In$_{5}$NP$_{3}$As [Imm2] (ε = -3% along [100], all other strain components zero) was studied in DFT-HSE06, where its calculated smallest direct gap equals 0.465 eV.
OsScNaH$_{6}$ [F$\bar{4}$3m] (same cell size and shape as NaLaOsH$_{6}$) was studied in HLE16, where its calculated smallest direct gap equals 1.849 eV.
CdCaOS [P6$_{3}$mc] (same cell size and shape as CaCdOSe) was studied in DD-RSH-CAM, where its calculated smallest direct gap equals 3.429 eV.
Within SCAN, AlHg$_{2}$AuS$_{4}$ [I$\bar{4}$2m] (same cell size and shape as AgHg$_{2}$AlS$_{4}$) (remark: doubtful: the gap is so narrow that the bands may be crossed or inverted) is found to have a calculated smallest direct gap of 0.144 eV.
Within DFT-r2SCAN, La$_{2}$LiC$_{3}$O$_{9}$F [P$\bar{6}$m2] is found to have a calculated smallest direct gap of 4.307 eV.
Zn$_{2}$Mg$_{2}$STe$_{3}$ [Pmm2] (same cell size and shape as Mg$_{2}$Cd$_{2}$STe$_{3}$) was studied in DFT-HSE06, where its calculated smallest direct gap equals 1.909 eV.
copper thiophosphate (Cu$_{3}$PS$_{4}$) [P$\bar{4}$3m] was studied in DFT-r2SCAN (remark: doubtful: the gap is so narrow that the bands may be crossed or inverted), where its calculated smallest direct gap equals 0.513 eV.
In the lab, unstrained GaN (P63mc) shows a band gap of 3.44 eV (direct). α-gallium nitride (-1% (10$\bar{1}$0) biaxial strain) was studied in DFT-HSE06, where its calculated smallest direct gap equals 3.275 eV.
In the lab, Al0.5In0.5N (alloy, wurtzite, P63mc) shows an optical gap of 2.56 eV (film, sputtered on sapphire, degenerate n-type 10^20-10^21 cm-3, Burstein-Moss shifted). Within HSE06@PBE, AlInN$_{2}$ [P$\bar{4}$m2] is found to have a calculated smallest direct gap of 2.253 eV.
Hf2SnSSe5 [P3m1] was studied in DD-r2SCANH, where its calculated smallest direct gap equals 1.974 eV.
ScK$_{2}$SbTe$_{3}$S [Pm] (-2.4% [001] uniaxial strain) was studied in DFT-r2SCAN, where its calculated smallest direct gap equals 1.707 eV.
Within DFT-r2SCAN, Zn$_{4}$MgSe$_{4}$Te [Imm2] is found to have a calculated smallest direct gap of 1.724 eV.
Within r2SCAN+rVV10, Ge$_{2}$STe$_{3}$ [Cm] ((001) biaxial strain, ε$_{∥}$ = +1.6%, ε$_{⊥}$ = 0) (remark: doubtful: a control may not isolate what it is meant to, or may not be quite as described) is found to have a calculated smallest direct gap of 0.414 eV.
Within DFT-HSE06, PbSi$_{5}$ [C2/m] (+2.4% (001) biaxial strain) is found to have a calculated smallest direct gap of 0.691 eV, an energy relative to the unstrained cell of 14.27 meV/atom and a mean in-plane stress, positive in tension of 4.050 GPa.
Within DD-r2SCANH, phosphonium bromide (PH$_{4}$Br) [P4/nmm] ([100], [001] shear strain component = +4.5%) is found to have a calculated smallest direct gap of 6.653 eV.
PbHf$_{2}$SiO$_{8}$ [Cmm2] was studied in DFT-HSE06, where its calculated smallest direct gap equals 2.919 eV.
GaPSSe$_{3}$ [P1] ((001) biaxial strain, ε$_{∥}$ = +1.5%, ε$_{⊥}$ = 0) was studied in vdW-DF3-opt1, where its calculated smallest direct gap equals 1.797 eV.
Within DFT-HSE06, In$_{2}$AlN$_{3}$ [Imm2] is found to have a calculated smallest direct gap of 1.612 eV.
AuInS2 [R-3m] (-1% uniaxial strain along [0001]) was studied in DFT-HSE06, where its calculated smallest direct gap equals 2.180 eV.
Experimentally, BeTe (F-43m) has a smallest direct gap of 4.1 eV (zinc blende, 300 K, optical reflection). zinc-blende beryllium telluride was studied in PBEsol+D3(BJ), where its calculated smallest direct gap equals 3.556 eV.
Mg2BeP2 [P3m1] was studied in DFT-r2SCAN, where its calculated smallest direct gap equals 2.382 eV.
ZnSiN2 [I-42d] (at 4.5 GPa) was studied in DD-RSH-CAM, where its calculated smallest direct gap equals 5.571 eV.
Hf$_{2}$N$_{2}$Se [Immm] (same cell size and shape as Hf$_{2}$N$_{2}$S) was studied in DSH, where its calculated smallest direct gap equals 3.057 eV.
Bi$_{3}$Mg$_{4}$Cs [P4/mmm] was studied in SCAN0, where its calculated smallest direct gap equals 1.803 eV.
Within DFT-PBEsol, AlNbO4 [Pnc2] (+2.4% uniaxial strain along [100]) is found to have a calculated smallest direct gap of 3.273 eV.
Within r2SCAN+rVV10, Ta$_{2}$AlLuO$_{8}$ [P2/m] (same cell size and shape as ScAlTa$_{2}$O$_{8}$) is found to have a calculated smallest direct gap of 2.900 eV.
Zr$_{2}$HfS$_{3}$Se$_{3}$ [P3m1] was studied in rVV10, where its calculated smallest direct gap equals 1.195 eV.
Experimentally, ZnMgO2 (alloy, P63mc) has a band gap of 4.5 eV (film). ZnMgO$_{2}$ [P$\bar{6}$m2] (+2% (10$\bar{1}$0) biaxial strain) was studied in DFT-HSE06, where its calculated smallest direct gap equals 3.489 eV.
Within DD-RSH-CAM, InBaSiH [P3m1] is found to have a calculated smallest direct gap of 1.282 eV.
Hf$_{2}$SnSiO$_{8}$ [C2/m] was studied in DFT-HSE06, where its calculated smallest direct gap equals 3.721 eV.
ZrGe$_{5}$N$_{8}$ [R$\bar{3}$m] was studied in GLLB-SC, where its calculated smallest direct gap equals 1.860 eV.
In the lab, N2 (Pa-3) shows an optical gap of 8.5 eV (film, 6 K, VUV absorption). Within DD-PBE0, nitrogen (N) [P6$_{3}$/mmc] (+1.5% [11$\bar{2}$0] uniaxial strain) is found to have a calculated smallest direct gap of 14.56 eV.